PBE+D3(BJ) run on In2NAs (Pmn2_1) (remark: doubtful: it includes the strain energy of another functional's geometry) finished: heat of formation = 0.08 eV per atom
PET-OMAD-S (machine-learned potential) run on ZrSeTe (P-3m1), sheet, 1 layer (remark: doubtful: it includes the strain energy of another functional's geometry) finished: heat of formation = -1.10 eV per atom
r2SCAN+D3(BJ) run on CdI2-type titanium ditelluride, atomically thin sheet, 1L nanosheet finished: heat of formation = -0.72 eV per atom
TPSS run on cesium lead iodide (P4/mbm) (remark: doubtful: it includes the strain energy of another functional's geometry) finished: heat of formation = -1.14 eV per atom; vs observed: CsPbI3 (Pnma): formation enthalpy = -538.9 kJ/mol (solution calorimetry in DMSO)
GGA-PBEsol run on NaLiMn2O4 (Pmm2) finished: heat of formation = -1.78 eV per atom
PET-OMAD-S (machine-learned potential) run on NbW2CN2 (C2) finished: heat of formation = -0.63 eV per atom
PET-OMAD-S (machine-learned potential) run on Sr2Pt5Cd5 (Amm2) finished: heat of formation = -0.47 eV per atom
PET-OMat-S (machine-learned potential) run on TiMo5 (P2/m) finished: heat of formation = -0.09 eV per atom